First-principles data

Experiment gives PtSe2 (1T, P-3m1) a band gap of 0.62 eV (film, bilayer, scanning tunneling spectroscopy). Within SCAN, PtSe2 in P63/mmc, #194 is found to have a calculated E_g of 0.0 eV.
Within HISS, Hf3Ti3Ir2 in R32 is found to have a calculated E_g of 0.0 eV.
C4H12Si in Pnma, #62 was studied in HSE06+D3(BJ), where its calculated E_g equals 7.2 eV.
In the lab, Se (trigonal) shows a band gap of 1.85 eV (at low temperature). Within HSEsol, Se in P21, #4 is found to have a calculated E_g of 0.9 eV.
Within PBEsol, Cu4As6N12O in I-43m (at 9 GPa) is found to have a calculated E_g of 0.0 eV.
CaMg5Se6 in C2/m (+1.6% biaxial strain in the (100) plane, other dimensions held) was studied in HSE06, where its calculated E_g equals 2.9 eV.
Sr2CuPBi in P21/m, #11 was studied in r²SCAN, where its calculated E_g equals 0.0 eV.
Measurements on CuAlS2 (I-42d) find a band gap of 3.5 eV (optical absorption and thermoreflectance). CuAlS2 in P42/m, #84 was studied in PBE0-1/3, where its calculated E_g equals 5.4 eV.
HfTaW6S12Se4 in Imm2, #44 (under an applied pressure of 0.5 GPa) was studied in GFN1-xTB (tight binding), where its calculated E_g equals 0.0 eV.
AlB2-type ZrB2 in P6/mmm, #191 (-1% [1-100] uniaxial strain) was studied in HSEsol, where its calculated E_g equals 0.0 eV.
Within HSE06, Sc2RuPd in Fm-3m (on the lattice of Sc2RuNi) is found to have a calculated E_g of 0.0 eV.
In the lab, CuInTe2 (I-42d) shows a band gap of 0.95 eV (chalcopyrite, 298 K). chalcopyrite CuInTe2 was studied in PBEsol (remark: doubtful: the gap is so narrow that the bands may be crossed or inverted), where its calculated E_g equals 0.1 eV.
Within HSE03+SOC, Mg4Hg2STe5 in P3m1, #156 is found to have a calculated E_g of 0.0 eV.
CaAlNO in Pca21, #29 was studied in mBJ, where its calculated E_g equals 4.4 eV.
Within r2SCAN0, Ga4AlAs3Sb2 in Imm2 (+1.5% biaxial strain in the (100) plane) is found to have a calculated E_g of 1.5 eV.
Within r²SCAN, Fe3Ni5 in P4/mmm (on the lattice of Pt3Ni5) is found to have a calculated E_g of 0.0 eV.